Ba3Pd2Ga2 in Immm, (100) surface, 8.7 Å film by HSE06 -> density of states within about 0.2 eV of the Fermi energy 0.602 states/eV per atom
trigonal Sn$_2$PtS$_2$Se$_4$ in No. 156 by HSE06 -> computed largest energy gap near the Fermi level 0.753 eV, computed HOMO-LUMO gap 0.753 eV
half-Heusler ZrNiGe by MACE-MPA-0+D3(BJ) (machine-learned potential) -> longitudinal sound speed in the polycrystalline material 5.977 km s⁻¹, aggregate shear-wave velocity V$_S$ 3.213 km s⁻¹, elastic Debye temperature θ$_D$ 418.7 K
tetragonal Mg$_3$Ge$_2$ in No. 96, Si-for-Ge substitution (Si$_{\mathrm{Ge}}$), 1 in 16 by LDA (remark: doubtful: it includes the strain energy of another functional's geometry) -> substitution energy 0.45 eV
CaSn2 in R-3m, In substituting for Sn (6-fold site), 1 in 16 by HSE06 -> density of states within about 0.4 eV of the Fermi energy 0.101 states/eV per atom
tetragonal MoCo$_2$Ni(100) in No. 119, 5.3 Å film by PET-OMat-S (machine-learned potential) -> surface energy γ 2.82 J/m²
hexagonal Ca$_3$AuSn$_3$Ge$_2$ in No. 189 by PBEsol -> lowest optical-branch frequency at the BZ center (negative for an imaginary mode) 43.74 cm⁻¹
CaAg3Ga2 in P6/mmm, neutral Ga-on-Ag antisite, 36-atom cell by N12 -> density of states within about 0.4 eV of the Fermi energy 0.402 states/eV per atom
tetragonal Ga$_2$GeS in No. 122 by PBEsol -> ΔE$_f$ -0.31 eV atom⁻¹
monoclinic Y$_3$Ni$_8$Ga in No. 8, neutral Ga-on-Y antisite defect (Ga$_{\mathrm{Y}}$) (next to 1 Ga, 12 Ni and 3 Y), 36-atom cell, from the pure elements by PBEsol (remark: doubtful: it relaxed to a cell whose proportions differ from the given one's by over 8%) -> formation energy E$_f$ 0.71 eV
CoCu8 in I4/mmm by LDA -> density of states within about 0.2 eV of the Fermi energy 0.736 states/eV per atom, spin polarization ratio near the Fermi energy -56.77 %, largest local spin magnetic moment μ$_{spin}$ 1.064 μB
Ti3Ni3GeSi2 in P-62m by LDA -> density of states within about 0.2 eV of the Fermi energy 0.649 states/eV per atom
Mn5Si3-type Y$_5$Si$_3$, Na-for-Si substitution (Na$_{\mathrm{Si}}$), 8.33% Na by PBEsol -> density of states within about 0.4 eV of the Fermi energy 0.768 states/eV per atom
Y2Pd6B in Fm-3m, neutral B vacancy, 36-atom cell by r2SCAN+SOC -> density of states within about 0.4 eV of the Fermi energy 0.270 states/eV per atom
fergusonite lanthanum orthoniobate in No. 15, Lu-for-La substitution (Lu$_{\mathrm{La}}$), 1 in 4 by rVV10 (remark: doubtful: the cells may differ in a second way, such as a distortion that only some of them made, so their differences needn't come from the stated change) -> computed largest energy gap near the Fermi level 4.028 eV, computed HOMO-LUMO gap 4.028 eV; vs measured: undoped LaNbO4 (monoclinic fergusonite, C2/c): band gap = 4.35 eV (powder, UV-vis diffuse reflectance)
Ba4Cu4TeSSe4 in P-1 by r2SCAN (remark: doubtful: the cell and its end members may not have kept one structure) -> ΔH$_{mix}$ relative to Ba$_2$Cu$_2$SSe$_2$ (C2/m) and Ba$_2$Cu$_2$TeSe$_2$ (C2/m) 18.61 meV per atom